First-principles data

Calculations on KNaGa2BiSb7 in Pmn21 with DFT-r2SCAN yield a net magnetization of 0.0 Bohr magnetons per atom.
With r2SCANh, we obtain for MgAu2O4 in I41/a a net magnetization of 0.0 Bohr magnetons per atom.
Calculations on Ba6 In2 Ni1 in P21/c with DFT-r2SCAN yield a net magnetization of 0.2 Bohr magnetons per atom.
Calculations on Nb1 Se2 Zr1 in P-6m2 with DFT-r2SCAN yield a net magnetization of 0.0 Bohr magnetons per atom.
With DFT-r2SCAN, we obtain for rubidium tantalate in R3m a net magnetization of 0.0 Bohr magnetons per atom.
Calculations on Co1 K1 Ni2 O6 in C2/c with r2SCAN+U yield a net magnetization of 0.0 Bohr magnetons per atom.
With DFT-r2SCAN, we obtain for Be1 Se3 Si1 in Cm a net magnetization of 0.0 Bohr magnetons per atom.
Calculations on C6 Na1 in P6/mmm with DFT-r2SCAN yield a net magnetization of 0.0 Bohr magnetons per atom.
Calculations on titania-OI with r2SCAN+U yield a net magnetization of 0.0 Bohr magnetons per atom.
Calculations on Cu2 Ge1 Hg1 S3 Te1 in Cm with r2SCAN+rVV10 yield a net magnetization of 0.0 Bohr magnetons per atom.
With r2SCAN+U, we obtain for Fe2O(PO4) in C2/c a net magnetization of 0.0 Bohr magnetons per atom.
With r2SCAN+rVV10, we obtain for Ag2 Mo2 Nb1 Te6 in C2/m a net magnetization of 0.0 Bohr magnetons per atom.
With vdW-DF-cx, we obtain for O1 S1 Si1 in C2221 a net magnetization of 0.0 Bohr magnetons per atom.
With r2SCAN+rVV10, we obtain for As1 Na1 Se2 in Cc a net magnetization of 0.0 Bohr magnetons per atom.
Calculations on molybdenum(VI) oxide in P63cm with r2SCAN+U yield a net magnetization of 0.0 Bohr magnetons per atom.
Calculations on Fe1 Mn2 O3 in P2 with r2SCAN+U yield a net magnetization of 0.0 Bohr magnetons per atom.
With r2SCAN+D4, we obtain for Li4Cu2Te3 in P-3m1 a net magnetization of 0.0 Bohr magnetons per atom.
With DFT-r2SCAN, we obtain for Au3 Hg1 in P-3m1 a net magnetization of 0.0 Bohr magnetons per atom.
With r2SCAN+rVV10, we obtain for CsRbCdSnTe4 in I222 a net magnetization of 0.0 Bohr magnetons per atom.
With r2SCAN+rVV10, we obtain for sodium yttrium oxide in R-3m a net magnetization of 0.0 Bohr magnetons per atom.
Calculations on Ac1 O6 Ta2 in P4/mmm with r2SCAN+rVV10 yield a net magnetization of 0.0 Bohr magnetons per atom.
Experimentally, DySb (Fm-3m) has a saturation moment per atom of 5 μB (tetragonally distorted rocksalt, field-induced ferromagnetic, single crystal, 1.8 K, magnetisation). With DFT-r2SCAN, we obtain for dysprosium antimonide in Fm-3m (remark: 4f moments left out) a net magnetization of 0.0 Bohr magnetons per atom.
Calculations on ordered Sn3Sb0.5As3.5 in R-3 with DFT-r2SCAN yield a net magnetization of 0.0 Bohr magnetons per atom.
Calculations on MAX-phase Zr2GaC with DFT-r2SCAN yield a net magnetization of 0.0 Bohr magnetons per atom.
Calculations on As8 Ba11 Si1 Sn1 in Iba2 with r2SCAN+rVV10 yield a net magnetization of 0.0 Bohr magnetons per atom.
Calculations on trifluorophosphine in P213 with r2SCAN+rVV10 yield a net magnetization of 0.0 Bohr magnetons per atom.
With rev-vdW-DF2, we obtain for Sr1 Te2 Tl2 in R-3m a net magnetization of 0.0 Bohr magnetons per atom.
Calculations on TiMo6S8 in P1 with DFT-r2SCAN yield a net magnetization of 0.0 Bohr magnetons per atom.
Calculations on Bi2 Cs5 P1 Sn1 in P21/c with r2SCAN+rVV10 yield a net magnetization of 0.0 Bohr magnetons per atom.
With DFT-r2SCAN, we obtain for Ta6C3N in R-3 a net magnetization of 0.0 Bohr magnetons per atom.
Calculations on Mn1 Ni3 O6 in R3 with r2SCANh yield a net magnetization of 0.1 Bohr magnetons per atom.
Calculations on Li2Pd2H3 in Cmmm with DFT-r2SCAN yield a net magnetization of 0.0 Bohr magnetons per atom.